Calculated properties

## potassium magnesium carbonate (R-3m)
r2SCAN results
volume: 11.9 Å³ per atom

## HT-lithium cobalt oxide
PBE results
volume: 8.2 Å³ per atom
expt.: volume 8.06 Å³/atom (diffraction)

## rock-salt LaN (Fm-3m)
rev-vdW-DF2 results
volume: 18.4 Å³ per atom
expt.: volume 18.50 Å³/atom (diffraction)

## Ag7PbP3S12 (P21/c)
LAK results
remark: it relaxed far from the starting structure
volume: 23.7 Å³ per atom
expt.: volume 21.37 Å³/atom (293 K, diffraction)

## Mg3Al2Si3O12 garnet
r2SCAN+rVV10 results
volume: 9.3 Å³ per atom
expt.: volume 9.40 Å³/atom (diffraction)

## rhombohedral potassium iodate
B3LYP results
volume: 19.4 Å³ per atom
expt.: KIO3 (P1): volume 17.78 Å³/atom (diffraction)

## B3 beryllium sulfide
HSE06 results
volume: 14.3 Å³ per atom

## yttrium iron garnet (YIG)
r2SCANh results
volume: 11.8 Å³ per atom
expt.: volume 11.79 Å³/atom (diffraction)

## Cu2ZnGeSe4 (I-4)
B3LYP results
volume: 23.3 Å³ per atom
expt.: Cu2ZnGeSe4 (I-42m): volume 21.73 Å³/atom (diffraction)

## Bi4O3(BO3)2 (P21/c)
PBE results
volume: 14.1 Å³ per atom
expt.: volume 13.55 Å³/atom (diffraction)

## Pb4V2O4(Se2O5)(SeO3)4 (Fdd2)
BEEF-vdW results
volume: 16.8 Å³ per atom
expt.: volume 15.07 Å³/atom (296 K, diffraction)

## sodium chloride
MACE-MPA-0 (a learned potential that was trained on PBE), at its own relaxed structure and not DFT's results
volume: 23.3 Å³ per atom
expt.: volume 22.42 Å³/atom (295 K, diffraction)